Compound; Space group; System; Method; Remark; Result; experiment
ordered In0.5Al0.5N; P3m1; +3% strain along [0001], no Poisson relaxation; r²SCAN; -; average electron effective mass 0.15 m₀; -
Zn2PBr; P-6m2; -; r²SCAN; -; ΔE_f -0.2 eV/atom; -
ordered Ga0.25Al0.75N; Cm; +1% biaxial strain in (001), no Poisson relaxation; PW91; -; calculated E_g^dir 3.350 eV; Ga0.25Al0.75N (alloy, wurtzite, P63mc): band gap 5.25 eV (film, 300 K, deep-UV photoluminescence)
half-Heusler LiMgBi; -; -; GGA-PBEsol; -; bulk modulus B_0 34 GPa; -
VMoSeTe3; P3m1; -; LDA; -; net spin moment 0.1 Bohr magnetons per atom; -
PbSi5Ge6; P3m1; +3% strain along [0001], no Poisson relaxation; GGA-PBE; -; "D(E) averaged from about 0.4 eV below to about 0.4 eV above E_F 0.172 states/eV per atom; E(ε) − E(0) 7.505 meV atom⁻¹; uniaxial stress (+ tensile, − compressive) 2.960 GPa"; -
tetragonal La2CoO4; I4/mmm; -; GGA-PBE; doubtful; spin polarisation of the electronic states near the Fermi level -61.92 %; -
GaBP2; R3m; -; MACE-MPA-0 (machine-learned potential); -; "C44 44.43 GPa; ν_H 0.292; theoretical Vickers hardness (H_v, empirical model) 6.956 GPa; polycrystalline longitudinal elastic wave velocity v_l 6.480 km s⁻¹; polycrystalline shear wave velocity 3.513 km s⁻¹; θ_D from elastic constants 464.6 K"; -
zinc blende BeS; -; -; r²SCAN; -; hole effective mass m_h* harmonically averaged over directions 0.467 m₀; -
AgTaO3; Pm-3m; -; GGA-PBE; -; average volume per atom 13 Å^3/atom; AgTaO3 (R3c): volume 12.10 Å³/atom (diffraction)
Mo; Im-3m; -; r²SCAN; -; average volume per atom 16 Å^3/atom; volume 15.58 Å³/atom (diffraction)
PSe; P-3m1; uniaxial strain ε = +1.5% along [11-20]; PBE+D3(BJ); -; "lattice parameter a 3.589 Å; unit-cell parameter c 20.64 Å; ρ_calc 4.714 g/cm3; average nearest-neighbor distance 2.501 Å; shortest center-to-vertex distance in the P coordination polyhedron 2.347 Å; distance from P to its farthest first-shell neighbor 2.661 Å"; -